Computed values

Crystal  Space group  Case  experiment  Functional  Remark  Result
zeta-FeZn13  -  +1.6% biaxial strain in the (001) plane, other dimensions held  -  DFT-PBEsol  -  DOS near E_F (about ±0.4 eV) 0.288 states/eV per atom; avg. in-plane stress (+ = tension) 3.587 GPa
wurtzite InAs  P63mc  -  InAs (F-43m): bulk modulus = 58.4 GPa  DFT-PBEsol  -  bulk elastic modulus 57 GPa
Bi2Te3  R-3m, rhombohedral  -1.6% biaxial strain in the (0001) plane  unstrained Bi2Te3 (R-3m): volume = 33.95 Å³/atom (diffraction)  PBE+D3(BJ)  -  cell volume per atom 33.2 A^3/atom
Sn2SSe3  -  nanosheet  -  HSE06@PBE  doubtful  conduction band minimum below the vacuum level 5.11 eV
Ge3Si7  Imm2, orthorhombic  -  -  PET-OMAD-S (machine-learned potential)  -  heat of formation 0.01 eV atom⁻¹
In3B5N8  P3m1  -  -  DFT-r2SCAN  -  DOS near E_F (about ±0.4 eV) 0.244 states/eV per atom
Hf3ZrS6Se2  Pm, monoclinic  +1.5% biaxial strain in the (001) plane  -  PBE+D3(BJ)  -  longest Zr–neighbour distance in the first coordination sphere 2.696 angstrom; ε_zz (z normal to the (001) plane) -0.622 %
RuWO5  Amm2, orthorhombic  -1.5% biaxial strain in the (100) plane  -  DFT-PBEsol  -  a-axis length 3.734 angstrom; length of lattice vector b 3.845 angstrom; cell parameter along the c axis 12.09 angstrom; density 6.979 g/cm3; average distance from each atom to its closest neighbor 1.865 angstrom; smallest first-neighbour distance of oxygen 1.775 angstrom
Ba2PbSn3O9  P4/mmm, tetragonal  at 7.5 GPa  -  mBJ  doubtful  hole eff. mass (directional harmonic avg.) 2.093 m₀
zincblende BAs  -  +2.25% shear strain between [001] and [110]  unstrained BAs (zinc blende, F-43m): smallest direct gap = 4.12 eV (300 K, spectroscopic ellipsometry)  GW (G₀W₀@PBE)  -  computed lowest direct bandgap 3.811 eV
open-framework Si (Si24)  -  -1.5% biaxial strain in the (100) plane  unstrained Si (phase not stated): electron mass = 0.19 m_e (lowest value of the anisotropic mass)  r2SCAN+rVV10  -  electron effective mass 0.28 m₀
HfTiIr2Si4  Pm, monoclinic  at 3 GPa  -  DFT-r2SCAN  -  DOS near E_F (about ±0.2 eV) 0.489 states/eV per atom
Tl5RbCl5Br  Pmmm, orthorhombic  -1.6% biaxial strain in the (001) plane  -  DFT-PBE  -  a-axis length 4.582 angstrom; length of lattice vector b 6.530 angstrom; cell parameter along the c axis 14.20 angstrom; density 5.331 g/cm3; average distance from each atom to its closest neighbor 3.256 angstrom; smallest first-neighbour distance of rubidium 3.265 angstrom
C3Si  R3m, rhombohedral  -  -  DFT-PBE  -  heat of formation 0.42 eV atom⁻¹
ScCu2PS2  I4/mmm, tetragonal  -3% uniaxial strain along [100]  -  optB86b-vdW  -  DOS near E_F (about ±0.2 eV) 0.712 states/eV per atom
Fe3Ag3Ga2  Pmmm, orthorhombic  -  -  DFT-PBE  -  DOS near E_F (about ±0.2 eV) 0.729 states/eV per atom; spin polarization near E_F -44.62 %; maximum spin magnetic moment on a single atom 2.600 μB
CoAgSi2  Pmn21  at 6 GPa  -  DFT-PBEsol  -  DOS near E_F (about ±0.2 eV) 0.390 states/eV per atom
CuMgO2  P-6m2, hexagonal  -  -  DFT-PBEsol  -  heat of formation -1.61 eV atom⁻¹
Ta5NbN6  Cm, monoclinic  +1% uniaxial strain along [100]  -  DFT-PBEsol  doubtful  DOS near E_F (about ±0.4 eV) 0.114 states/eV per atom
ScNbO4  P-4m2, tetragonal  -  ScNbO4 (monoclinic wolframite-type, P2/c): band gap = 4.8 eV (powder, UV-vis diffuse reflectance)  RPBE  -  computed lowest direct bandgap 2.163 eV
K6Mn2O5  P4_2/mnm, tetragonal  -  -  DFT-r2SCAN  -  maximum spin magnetic moment on a single atom 4.210 μB
Zn3InAlO6  R3m, rhombohedral  -  -  SCAN  doubtful: it includes the strain energy of another functional's geometry  heat of formation -1.85 eV atom⁻¹
MnNi3Al2  P4/mmm, tetragonal  -  -  DFT-r2SCAN  -  DOS near E_F (about ±0.2 eV) 0.493 states/eV per atom; spin polarization near E_F -28.69 %; maximum spin magnetic moment on a single atom 3.750 μB
GeCO4  C2  -  -  DFT-HSE06  -  computed band gap E_g 4.52 eV
PdCo3Ge2Si2  Pm, monoclinic  -  -  DFT-PBE  -  density 7.567 g/cm3; average distance from each atom to its closest neighbor 2.342 angstrom; a-axis length 5.399 angstrom; length of lattice vector b 3.239 angstrom; cell parameter along the c axis 6.082 angstrom; interaxial angle β in the conventional cell 90.42 deg
Os  P63/mmc  -  -  DFT-PBE  -  DOS near E_F (about ±0.2 eV) 0.599 states/eV per atom; Fermi-surface average of v_F 7.708 10⁵ m/s
PbCdSeTe  R3m  +2.4% biaxial strain in the (10-10) plane  -  DFT-PBE  -  strain-induced change in total energy 6.611 meV per atom; avg. in-plane stress (+ = tension) 1.457 GPa
Ba2NiSn2O7  P1  -  -  DFT-r2SCAN  -  magnetic moment per atom 0.17 μ_B/atom
Ge3Si  P3m1, trigonal  -  -  GFN1-xTB (tight binding)  -  cell volume per atom 23.7 A^3/atom
SiGe  P6_3/mmc, hexagonal  -  -  DFT-PBEsol  -  cell volume per atom 17.6 A^3/atom
BaCaAl7Ga  P2  -1% biaxial strain in the (010) plane  -  DFT-PBE  -  a-axis length 6.262 angstrom; length of lattice vector b 6.406 angstrom; cell parameter along the c axis 6.365 angstrom; density 3.246 g/cm3; average distance from each atom to its closest neighbor 2.786 angstrom; smallest first-neighbour distance of calcium 3.368 angstrom
PtSn4  Ccce  +3% uniaxial strain along [001]  -  DFT-r2SCAN  -  DOS near E_F (about ±0.2 eV) 0.280 states/eV per atom